w-boron arsenide, carriers: holes; PBEsol, with HSE06's band energies; hole mobility from full matrix elements, along the best axis 6800 cm²/(V s); hole mobility in the basal plane, where the crystal is tetragonal, trigonal or hexagonal 6800 cm²/(V s); hole mobility along c, where the crystal is tetragonal, trigonal or hexagonal 3200 cm²/(V s); weighted hole mobility, the mobility times the density-of-states mass to the power 3/2 1100 cm²/(V s); momentum relaxation time of holes 1100 fs; size of the Seebeck coefficient with 10¹⁸ holes per cm³, by that model 290 μV/K
Ti7Si4N13 in R-3m; PBEsol; formation energy -1.5 eV/atom
TaNiGe in Pnma; r²SCAN, quasi-harmonic to first order; mean linear thermal expansion at 300 K by r2SCAN 8.4 10⁻⁶/K; mean linear thermal expansion from 300 to 1000 K by r2SCAN 9.0 10⁻⁶/K; mean Grüneisen parameter at 300 K by r2SCAN 1.93; thermal pressure coefficient at 300 K by r2SCAN 5.38 MPa/K
DyAuAl in Pnma; r2SCAN; bulk modulus 104 GPa
La6TiRu2N9 in Immm, (101) surface; r2SCAN; surface energy 1.3 J/m2
Rb2BaGeTe4 in P1; HSE06; theoretical least direct gap 1.89 eV
Pt2TiO6 in Pnnm; r²SCAN+U; density 9.23 g/cm³; energy above competing phases 11 meV/atom
Ag3Pb2Si3P6 in I-43m; HSE06; theoretical least direct gap 1.03 eV
Sc3Zr3TaN8 in R-3m; r2SCAN; least plasma energy over polarisations 4.54 eV; ratio of the second-greatest to the greatest of the three principal plasma energies 1; share of sunlight that a flat surface absorbs 57 %; transmittance of daylight through a film 10 nm thick 87 %; plasmonic quality −ε1/ε2 at 633 nm 0.00; reflectance at 633 nm 6 %
Sr3Sc4O8 in R-3m; r2SCAN; shear modulus 81 GPa; Young's modulus 202 GPa
VNiPt2 in Pmmn, (011) surface plane, without spin polarization; r2SCAN; surface energy 2.4 J/m2
Ti2Ta in P6/mmm; r2SCAN; largest atomic moment 0.74 μB; magnetisation 0.00 T; size of the spin polarisation at Fermi level 0.00 %; lead of parallel spins over the best other order -32 meV per magnetic atom
Sn3SbAs2 in I4/mmm, (310) surface plane; r²SCAN+rVV10; surface energy 0.6 J/m2
HgAsP3 in P3m1; r²SCAN+rVV10; theoretical band gap 0.4 eV
Ba2SbF7 in P21/c; HSE06; theoretical band gap 5.8 eV
B3 beryllium telluride; PBEsol; bulk modulus 60 GPa [experiment: bulk modulus = 66.8 GPa (zinc blende (B3), powder, 300 K)]
magnesium nitride in P6_3/mmc, (21-30) surface plane; r2SCAN; surface energy 1.5 J/m2
Ga7AlSb4As4 in P2; r²SCAN+rVV10; density 5.32 g/cm³; energy above competing phases 27 meV/atom; cohesive energy 3.34 eV/atom
Li2MgSiS4 in Pc; r²SCAN+rVV10; density 2.01 g/cm³; cohesive energy 4.12 eV/atom
Na3Li3As2 in Cmce; r2SCAN; formation energy -0.7 eV/atom
Cs2NaAs3O9 in P2_13, temperature: 300; Boltzmann equation in r²SCAN; lattice thermal conductivity in its worst direction at 300 K by the Boltzmann equation in r2SCAN 0.38 W/(m K); ratio of the best direction's lattice thermal conductivity to the worst's at 300 K by the Boltzmann equation in r2SCAN 1.00; mean width of the phonons, as a share of their frequency, at 300 K by the Boltzmann equation in r2SCAN 7.20 %; share of the lattice thermal conductivity that is tunnelling between modes at 300 K by the Boltzmann equation in r2SCAN 62.00 %
PtGe2 in Pnnm; r²SCAN, from the Fermi surface; mean plasma frequency 4.36 eV
SrC6F in P63/mmc; r2SCAN; formation energy -0.8 eV/atom
vacancy-ordered double perovskite rubidium hexachlorotitanate; r²SCAN+rVV10; density 3.00 g/cm³; energy above competing phases -123 meV/atom; cohesive energy 3.80 eV/atom [experiment: density = 2.92 g/cm³ (298 K)]